| Compound | Symmetry | Case | Theory | Remark | Result | experiment |
|---|---|---|---|---|---|---|
| CsSn3As3 | Pnma | - | HSE | - | magnetic moment 0.00 μB/atom | - |
| ScAg4 | I4/m | - | r2SCAN, at 300 K with vibrations | - | vibrationally corrected r²SCAN volume at 300 K 18.03 A^3/atom | volume 17.58 Å³/atom (diffraction) |
| gallium(II) selenide | P-6m2, no. 187 | - | HSE | - | calculated min. direct gap 1.60 eV | smallest direct gap 2.03 eV (ε, single crystal, optical absorption) |
| SrB<sub>6</sub>O<sub>4</sub>N<sub>4</sub> | C2/c, no. 15 | - | HSE | - | calculated min. direct gap 6.07 eV; calculated density 2.80 g/cc; energy above the convex hull of competing phases 19 meV per atom | - |
| NbZr<sub>4</sub>N<sub>7</sub> | C2/m, no. 12 | - | HSE | - | mean atomic volume 11.7 A^3/atom | - |
| Ti<sub>4</sub>P<sub>3</sub>S | P-6m2, no. 187 | - | GGA-PBEsol | - | shear modulus μ 84 GPa; Young's modulus of elasticity 211 GPa | - |
| ScTiB<sub>2</sub>O<sub>6</sub> | P2/c, no. 13 | - | HSE | - | calculated min. direct gap 2.88 eV; calculated density 3.60 g/cc; energy above the convex hull of competing phases -7 meV per atom | - |
| Al<sub>3</sub>Be<sub>17</sub>Co<sub>4</sub> | P-43m, no. 215 | - | r²SCAN | - | magnetic moment 0.00 μB/atom | - |
| Lu<sub>3</sub>GdO<sub>6</sub> | R3, no. 146 | - | HSE | - | calculated E<sub>g</sub> 5.75 eV | - |
| Zn<sub>2</sub>BaP<sub>2</sub> | P-3m1, no. 164 | - | HSE | - | calculated E<sub>g</sub> 1.21 eV | - |
| technetium(10-12) surface | P6<sub>3</sub>/mmc, no. 194 | - | r²SCAN | - | E<sub>surf</sub> 2.98 J m-2 | - |
| TaK<sub>2</sub>SbO<sub>6</sub> | P23, no. 195 | - | r²SCAN | - | optical dielectric constant calculated with r2SCAN 3.38 | - |
| HfLuN<sub>2</sub> | P4/mmm, no. 123 | element: Hf | r2SCAN, harmonic | - | square root of the one-axis MSD of hafnium atoms at 298 K calculated with the r²SCAN functional 0.053 angstrom | - |
| Sc<sub>2</sub>CaSe<sub>4</sub> | P2/m, no. 10 | - | r2SCAN+rVV10 | - | lattice contribution to the thermal conductivity along a at 300 K (Boltzmann transport, r2SCAN functional) 6.30 W/m·K; lattice thermal conductivity along the b axis at 300 K (BTE, r2SCAN) 7.75 W/m·K; κ<sub>ph</sub> ∥ c (300 K, BTE, r2SCAN) 4.15 W/m·K; thermal-conductivity-weighted median phonon mean free path at 300 K from r2SCAN BTE calculations 21.6 nm; average LTC at 300 K excluding isotope scattering, from r2SCAN Boltzmann transport calculations 6.07 W/m·K; Γ<sub>4ph</sub>/Γ<sub>total</sub> of heat-carrying phonons at 300 K (r2SCAN, BTE) 5.4 % | - |
| TiZrN<sub>2</sub> | R-3m, no. 166 | - | r2SCAN with the coupling to phonons | - | γ (r2SCAN) 6.59 mJ/(mol K²) | - |
| Zr<sub>3</sub>SiC<sub>2</sub> | P6<sub>3</sub>/mmc, no. 194 | - | r²SCAN | - | mean atomic volume 15.2 A^3/atom | - |
| InCd<sub>2</sub>AgS<sub>4</sub> | I-4, no. 82 | - | r2SCAN+rVV10 | - | formation energy per atom -0.67 eV per atom | - |
| CdCu<sub>2</sub>SiTe<sub>2</sub>Se<sub>2</sub>(001) surface | Fmm2, no. 42 | - | r2SCAN+rVV10 | - | E<sub>surf</sub> 0.44 J m-2 | - |
| Pb2YAgTe4 | Cmmm | - | r2SCAN+rVV10 | - | shear modulus μ 22 GPa; Young's modulus of elasticity 57 GPa | - |
| InPtNa<sub>4</sub> | P6<sub>3</sub>/mmc, no. 194 | - | r²SCAN | - | ⟨ε<sub>2</sub>^inter⟩ (λ = 800–2500 nm) 12.9; spectrally averaged (700–1350 nm) volume-normalised absorption of a small nanosphere in water 7.0 μm² per μm³; spectrally averaged (400–700 nm) volume-normalised absorption of a small nanosphere in water 55.6 μm² per μm³ | - |
| UWO6 | P4 | - | r2SCAN+U | - | magnetic moment 0.00 μB/atom | - |
| NaSnCl3 | R3c | - | r²SCAN | - | optical dielectric constant calculated with r2SCAN 3.29 | - |
| B3AsSe2 | P3m1 | - | HSE | - | calculated E<sub>g</sub> 1.56 eV | - |
| Ni<sub>2</sub>PrB<sub>2</sub>C | I4/mmm, no. 139 | - | r²SCAN | 4f moments left out | magnetic moment 0.00 μB/atom | - |
| delafossite CuRhO2 | R-3m | gap: HSE06, wavelength: 248, period: 100, width: 30, height: 150 | PBEsol with the gap of HSE06, with independent particles | - | film n at 248 nm 3.01; imaginary part of the film's refractive index at 248 nm 1.62 | - |
| arsenic oxychloride(100) surface | P2<sub>1</sub>2<sub>1</sub>2<sub>1</sub>, no. 19 | - | r2SCAN+rVV10 | - | E<sub>surf</sub> 0.16 J m-2 | - |
| NbSbO<sub>5</sub> | P-1, no. 2 | temperature: 300 | HSE | - | HSE06 κ<sub>ph</sub>(300 K) along the crystallographic c axis from the Peierls–Boltzmann equation 12.62 W/m·K | - |
| ZrMgH<sub>4</sub> | R-3m, no. 166 | - | r²SCAN | - | calculated density 3.70 g/cc; energy above the convex hull of competing phases 22 meV per atom; cohesive energy per atom 3.23 eV per atom; Fermi-level density of states 0.09 per eV per atom | - |
| Al<sub>3</sub>GaSb<sub>4</sub> | P-43m, no. 215 | temperature: 300 | Boltzmann equation in r2SCAN+rVV10 | - | direction-averaged lattice thermal conductivity κ<sub>L</sub> at 300 K from dispersion-corrected r2SCAN 41.3 W/m·K; minimum principal component of κ<sub>ph</sub>(300 K) from the BTE at the r²SCAN level 41.28 W/m·K; κ<sub>L</sub>,max/κ<sub>L</sub>,min at 300 K (r2SCAN, BTE) 1.00; average phonon linewidth-to-frequency ratio at 300 K from the Boltzmann transport equation with r2SCAN 0.33 %; coherence fraction κ<sub>C</sub>/(κ<sub>P</sub> + κ<sub>C</sub>) at 300 K from r2SCAN BTE calculations 0.39 % | - |
| GaPb<sub>2</sub>SbSe<sub>5</sub> | Pnma, no. 62 | - | r²SCAN | - | bulk modulus B<sub>0</sub> 18 GPa | - |
| Sc2B2S | P-6m2 | (10-11) surface | r²SCAN | - | E<sub>surf</sub> 1.65 J m-2 | - |
| Ru<sub>3</sub>Ge<sub>4</sub>Sb<sub>3</sub>(110) surface | Im-3m, no. 229 | - | r²SCAN | - | E<sub>surf</sub> 1.13 J m-2 | - |